First-principles data

ordered In₀.₅Al₀.₅N in #166, at the lattice parameters of ScAlN₂ by DFT (PBEsol) => elastic stiffness coefficient c33 553.2 GPa, elastic stiffness coefficient c44 165.5 GPa, Poisson's ratio (Voigt–Reuss–Hill average) 0.254, polycrystalline longitudinal sound velocity 8.364 km s⁻¹, transverse acoustic velocity vT in polycrystalline form 4.804 km s⁻¹, θD from elastic constants 743.9 K
α-aluminum hydride by DFT (PBEsol) => elastic stiffness coefficient c33 123.0 GPa, elastic stiffness coefficient c44 57.14 GPa, Poisson's ratio (Voigt–Reuss–Hill average) 0.056, polycrystalline longitudinal sound velocity 8.045 km s⁻¹, transverse acoustic velocity vT in polycrystalline form 5.518 km s⁻¹, θD from elastic constants 893.9 K
wurtzite beryllium sulfide in #186 by DFT (PBEsol) => elastic stiffness coefficient c33 219.9 GPa, elastic stiffness coefficient c44 54.25 GPa, Poisson's ratio (Voigt–Reuss–Hill average) 0.226, polycrystalline longitudinal sound velocity 8.735 km s⁻¹, transverse acoustic velocity vT in polycrystalline form 5.199 km s⁻¹, θD from elastic constants 707.8 K
anti-CdI2-type tantalum hemicarbide, at 9 GPa by DFT (PBEsol) => elastic stiffness coefficient c33 588.1 GPa, elastic stiffness coefficient c44 153.2 GPa, Poisson's ratio (Voigt–Reuss–Hill average) 0.278, polycrystalline longitudinal sound velocity 5.800 km s⁻¹, transverse acoustic velocity vT in polycrystalline form 3.217 km s⁻¹, θD from elastic constants 451.3 K
β-cristobalite silica in #122 by DFT (PBEsol) => elastic stiffness coefficient c33 82.78 GPa, elastic stiffness coefficient c44 21.52 GPa, Poisson's ratio (Voigt–Reuss–Hill average) 0.057, polycrystalline longitudinal sound velocity 5.314 km s⁻¹, transverse acoustic velocity vT in polycrystalline form 3.643 km s⁻¹, θD from elastic constants 477.3 K [lab value: SiO2 (amorphous): transverse speed of sound = 3.76 km/s; SiO2 (amorphous, vitreous silica): longitudinal speed of sound = 5850 m/s (ultrasonics); SiO2 (amorphous, vitreous): Poisson's ratio = 0.17 (298 K); SiO2 (quartz, P3121): Debye temperature = 570 K (298 K, from elastic constants, from room-temperature elastic constants)]
InBPSb in #156 by DFT (PBEsol) => elastic stiffness coefficient c33 205.6 GPa, elastic stiffness coefficient c44 33.82 GPa, Poisson's ratio (Voigt–Reuss–Hill average) 0.245, empirically estimated Vickers hardness 7.165 GPa, polycrystalline longitudinal sound velocity 5.112 km s⁻¹, transverse acoustic velocity vT in polycrystalline form 2.969 km s⁻¹
ilmenite-type MgSnO3 in R-3 by DFT (PBEsol) => elastic stiffness coefficient c33 228.9 GPa, elastic stiffness coefficient c44 72.20 GPa, Poisson's ratio (Voigt–Reuss–Hill average) 0.280, polycrystalline longitudinal sound velocity 6.782 km s⁻¹, transverse acoustic velocity vT in polycrystalline form 3.751 km s⁻¹, θD from elastic constants 553.8 K
CoRhAl₃ in #156 by DFT (PBEsol) => elastic stiffness coefficient c33 305.3 GPa, elastic stiffness coefficient c44 67.33 GPa, orientationally averaged unscreened plasma frequency 5.148 eV, in-plane Drude plasma frequency 5.357 eV, c-axis unscreened plasma energy 4.700 eV, ρ × λ (directional average) 8.776 10⁻¹⁶ Ω m²
akimotoite (magnesium metasilicate) in #148 by DFT (PBEsol) => elastic stiffness coefficient c33 352.1 GPa, elastic stiffness coefficient c44 102.8 GPa, Poisson's ratio (Voigt–Reuss–Hill average) 0.242, polycrystalline longitudinal sound velocity 9.900 km s⁻¹, transverse acoustic velocity vT in polycrystalline form 5.773 km s⁻¹, θD from elastic constants 922.2 K [lab value: C33 = 368 GPa (single crystal, Brillouin spectroscopy at room conditions), C44 = 106 GPa (ilmenite, single crystal), Poisson's ratio = 0.24 (akimotoite), longitudinal speed of sound = 10.1 km/s (akimotoite), transverse speed of sound = 5.89 km/s (ilmenite, 298 K, isotropic average from elastic moduli), Debye temperature = 943 K (ilmenite, from elastic constants, from room-temperature mean sound velocity)]
MgZnSe2 in R-3m, -1% biaxial strain in the (0001) plane by DFT (PBEsol) => elastic stiffness coefficient c33 138.0 GPa, elastic stiffness coefficient c44 36.72 GPa, strain energy 2.016 meV/atom, average in-plane stress (tensile positive) -1.533 GPa, Poisson's ratio (Voigt–Reuss–Hill average) 0.278, polycrystalline longitudinal sound velocity 4.920 km s⁻¹
Hf₂WCN₂ in #156 by DFT (r2SCAN) => elastic stiffness coefficient c33 764.7 GPa, elastic stiffness coefficient c44 130.1 GPa, orientationally averaged unscreened plasma frequency 3.830 eV, in-plane Drude plasma frequency 4.538 eV, c-axis unscreened plasma energy 1.682 eV, ρ × λ (directional average) 12.30 10⁻¹⁶ Ω m²
Ti₂NbC₂N in #107 by DFT (r2SCAN) => elastic stiffness coefficient c33 573.8 GPa, elastic stiffness coefficient c44 191.4 GPa, orientationally averaged unscreened plasma frequency 5.926 eV, in-plane Drude plasma frequency 6.253 eV, c-axis unscreened plasma energy 5.210 eV, ρ × λ (directional average) 9.253 10⁻¹⁶ Ω m²
ordered ZnS₀.₅Te₀.₅ in #156 by DFT (PBEsol) => elastic stiffness coefficient c33 121.1 GPa, elastic stiffness coefficient c44 21.67 GPa, Poisson's ratio (Voigt–Reuss–Hill average) 0.308, polycrystalline longitudinal sound velocity 4.323 km s⁻¹, transverse acoustic velocity vT in polycrystalline form 2.277 km s⁻¹, θD from elastic constants 264.9 K
VGeSi in #129 by DFT (r2SCAN) => elastic stiffness coefficient c33 333.0 GPa, elastic stiffness coefficient c44 180.3 GPa, orientationally averaged unscreened plasma frequency 4.648 eV, in-plane Drude plasma frequency 4.971 eV, c-axis unscreened plasma energy 3.925 eV, ρ × λ (directional average) 12.49 10⁻¹⁶ Ω m²
ordered Cd₀.₅Zn₀.₅Se in #156 by DFT (PBEsol) => elastic stiffness coefficient c33 105.0 GPa, elastic stiffness coefficient c44 16.70 GPa, Poisson's ratio (Voigt–Reuss–Hill average) 0.344, polycrystalline longitudinal sound velocity 3.859 km s⁻¹, transverse acoustic velocity vT in polycrystalline form 1.883 km s⁻¹, θD from elastic constants 214.6 K
Na₂HgO₂ in #139 by DFT (PBEsol) => elastic stiffness coefficient c33 173.1 GPa, elastic stiffness coefficient c44 11.94 GPa, Poisson's ratio (Voigt–Reuss–Hill average) 0.293, polycrystalline longitudinal sound velocity 3.599 km s⁻¹, transverse acoustic velocity vT in polycrystalline form 1.948 km s⁻¹, θD from elastic constants 259.9 K
TaNbN2 in P-6m2 by DFT (r2SCAN) => elastic stiffness coefficient c33 836.8 GPa, elastic stiffness coefficient c44 239.7 GPa, Poisson's ratio (Voigt–Reuss–Hill average) 0.214, polycrystalline longitudinal sound velocity 7.614 km s⁻¹, transverse acoustic velocity vT in polycrystalline form 4.592 km s⁻¹, θD from elastic constants 683.5 K
hexagonal zinc telluride in #186 by optB88-vdW => elastic stiffness coefficient c33 90.72 GPa, elastic stiffness coefficient c44 18.29 GPa, Poisson's ratio (Voigt–Reuss–Hill average) 0.312, polycrystalline longitudinal sound velocity 3.736 km s⁻¹, transverse acoustic velocity vT in polycrystalline form 1.951 km s⁻¹, θD from elastic constants 208.8 K [lab value: ZnTe (F-43m): Poisson's ratio = 0.31, longitudinal speed of sound = 3.8 km/s (298 K), Debye temperature = 220 K]
delafossite InCuO₂ by DFT (PBEsol) => elastic stiffness coefficient c33 344.8 GPa, elastic stiffness coefficient c44 17.81 GPa, Poisson's ratio (Voigt–Reuss–Hill average) 0.375, polycrystalline longitudinal sound velocity 5.373 km s⁻¹, transverse acoustic velocity vT in polycrystalline form 2.403 km s⁻¹, θD from elastic constants 338.6 K
GaBP2 in P-4m2 by DFT (PBEsol) => elastic stiffness coefficient c33 223.3 GPa, elastic stiffness coefficient c44 91.25 GPa, Poisson's ratio (Voigt–Reuss–Hill average) 0.220, empirically estimated Vickers hardness 12.24 GPa, polycrystalline longitudinal sound velocity 7.685 km s⁻¹, transverse acoustic velocity vT in polycrystalline form 4.604 km s⁻¹
Ti₂InB in #194 by DFT (PBEsol) => elastic stiffness coefficient c33 214.2 GPa, elastic stiffness coefficient c44 68.26 GPa, Poisson's ratio (Voigt–Reuss–Hill average) 0.237, polycrystalline longitudinal sound velocity 5.989 km s⁻¹, transverse acoustic velocity vT in polycrystalline form 3.515 km s⁻¹, θD from elastic constants 462.4 K
In₂AlAs₃ in #164 by DFT (PBEsol) => elastic stiffness coefficient c33 96.14 GPa, elastic stiffness coefficient c44 37.30 GPa, Poisson's ratio (Voigt–Reuss–Hill average) 0.355, polycrystalline longitudinal sound velocity 4.150 km s⁻¹, transverse acoustic velocity vT in polycrystalline form 1.969 km s⁻¹, θD from elastic constants 238.6 K
SrPd2Si2 in I4/mmm by DFT (PBEsol) => elastic stiffness coefficient c33 153.2 GPa, elastic stiffness coefficient c44 60.03 GPa, Poisson's ratio (Voigt–Reuss–Hill average) 0.300, polycrystalline longitudinal sound velocity 5.037 km s⁻¹, transverse acoustic velocity vT in polycrystalline form 2.692 km s⁻¹, θD from elastic constants 340.8 K
AlBP₂ in #160, -0.8% uniaxial deformation along [0001] by DFT (PBEsol) => elastic stiffness coefficient c33 288.3 GPa, elastic stiffness coefficient c44 61.30 GPa, strain energy 0.835 meV/atom, σ_uniaxial (tensile > 0) -2.095 GPa, Poisson's ratio (Voigt–Reuss–Hill average) 0.233, polycrystalline longitudinal sound velocity 8.858 km s⁻¹